DFT results

Crystal, Symmetry, Method, Result, lab value
PbS2O7, C2/c, DFT-PBE, calculated bandgap 4.2 eV, -
Ba3FeS5, #140, r²SCAN+rVV10, volume per atom 26 Å^3/atom, Ba3FeS5 (Pnma): volume = 27.94 Å³/atom (diffraction)
CoThI5Br, #1, r²SCAN+U, theoretical density 4.96 g/cm3; formation energy ΔEcp relative to the most competing phases 27 meV/atom, -
Li2CdGe, #129, DFT (r2SCAN), net magnetization 0.0 Bohr magnetons per atom, -
AlSbO4, P2/c, derived from r²SCAN and from AFQMC on cohesion (with the RPA's size correction), AFQMC cohesive energy density 0.521 eV/Å³, -
RhNb3S6, P6322, DFT (r2SCAN), theoretical density 5.46 g/cm3; formation energy ΔEcp relative to the most competing phases -1 meV/atom; cohesive energy (E_coh) 5.44 eV atom⁻¹; density of states at the Fermi level 0.29 per eV per atom, -
EuGe, P4/mmm, DFT-PBE, heat of formation -0.6 eV atom⁻¹, -
niobium pentachloride, #2, DFT (r2SCAN), volume per atom 28 Å^3/atom, NbCl5 (C2/m): volume = 26.88 Å³/atom (diffraction)